orthorhombic Sr$_2$CaAu intermetallic [Amm2, No. 38] by PET-OMat-S (machine-learned potential) (remark: without LO-TO splitting) => top optical phonon 146 cm⁻¹
tetragonal calcium tungsten selenide CaWSe$_4$ [I4$_1$/a, No. 88] by DFT (r2SCAN) (remark: without LO-TO splitting) => top optical phonon 314 cm⁻¹
monoclinic Cd$_3$Zn$_2$Se$_4$Te [Cm, No. 8] by hybrid DFT (HSE06) (remark: without LO-TO splitting) => top optical phonon 209 cm⁻¹
orthorhombic BaSi2 [Pnma], +1% uniaxial strain along [001] by DFT (PBEsol) (remark: without LO-TO splitting) => top optical phonon 486 cm⁻¹ [experiment: BaSi2 (orthorhombic, Pnma): highest zone-centre phonon = 486 cm⁻¹ (film, Raman microscopy)]